Simulation summary

1. M'-yttrium tantalate(0 1 0) surface, film 11.1 angstroms in thickness: HSE06@PBE calculated band gap 6.01 eV; vs lab value: YTaO4 (P2/c): optical gap 5.1 eV (at an unstated temperature, from absorption and luminescence, on a powder)
2. sodium sulfate-V(0 0 1) surface, film 12.3 angstroms in thickness: WC calculated band gap 5.05 eV
3. In3GaAs2Sb2 (Cm), (010) surface, 4.4 Å film: DFT-HSE06 calculated band gap 1.88 eV
4. antimony, (11-20)-oriented film, ca. 9 Å thick, outermost antimony exchanged for arsenic: DFT-PBE calculated band gap 0.00 eV
5. NbSSe (P63mc), two-dimensional structure, 3L: DFT-r2SCAN calculated band gap 0.00 eV
6. WSn2 (P6222), (0001) surface, 12.5 Å film: DFT-r2SCAN calculated band gap 0.00 eV
7. hafnium scandium boride HfScB4 (Immm): WC calculated band gap 0.00 eV
8. high-pressure rhombohedral KO3Cl: LAK calculated band gap 5.69 eV; vs lab value: KO3Cl (P21/m): band gap 8.0 eV (reflection and photoemission yield spectra)
9. WSSe (P-3m1), two-dimensional structure, 3L: HSE06@PBE calculated band gap 1.37 eV; vs lab value: WSSe (P3m1): optical gap 1.89 eV (film, 1 layer, 4 K, reflectance contrast and photoluminescence)
10. TiTaW2 (Cmm2), (010) surface, 6.8 Å film: DFT-r2SCAN calculated band gap 0.00 eV
11. magnesium metasilicate(1 0 0) surface (C2/m), film 18.8 angstroms in thickness: LAK calculated band gap 5.26 eV; vs lab value: bulk MgSiO3 (enstatite, Pbca): band gap 8.8 eV (300 K, normal-incidence specular reflectance)
12. beta-molybdenum disilicide(0001) surface (P6222), film 13.1 angstroms in thickness: DFT-r2SCAN calculated band gap 0.00 eV